First-principles data

1. Ni2PtCu4Al3 (space group No. 156): MACE-MPA-0 (machine-learned potential) elastic constant C44 38.06 GPa, polycrystalline Poisson's ratio ν (Hill average) 0.373, aggregate compressional wave velocity VP 4.641 km/s, transverse elastic wave velocity in the polycrystal 2.091 km/s, Debye temperature (elastic) 289.3 K
2. half-Heusler TiPdGe: hybrid DFT (HSE06) calculated minimum direct energy gap 2.007 eV
3. InSbSSe2 (space group No. 156), uniaxial strain ∥ [11-20]: +1%: rev-vdW-DF2 electron effective mass 0.16 m0
4. ScTiPd6 (space group P4/mmm), +2% biaxial strain in the (001) plane, other dimensions held: DFT (PBEsol) strain energy Es 13.74 meV per atom, average in-plane stress (tensile positive) 7.184 GPa
5. HfFe2 (space group No. 227), constrained to the HfMo2 lattice: DFT (PBEsol) (remark: without LO-TO splitting) highest optical phonon frequency at Γ 203 cm^-1
6. EuMg5 (space group No. 12): hybrid DFT (HSE06) volume per atom 26.6 Å³/atom [experiment: EuMg5 (P63/mmc): volume 28.07 Å³/atom (diffraction)]
7. Pd6Cu (space group No. 148): DFT (r2SCAN) elastic constant C33 278.1 GPa, elastic constant C44 38.06 GPa, polycrystalline Poisson's ratio ν (Hill average) 0.388, aggregate compressional wave velocity VP 4.571 km/s, transverse elastic wave velocity in the polycrystal 1.953 km/s, Debye temperature (elastic) 269.5 K
8. Ru2Ni3PtAl6 (space group P4/mmm): DFT (PBEsol) volume per atom 12.7 Å³/atom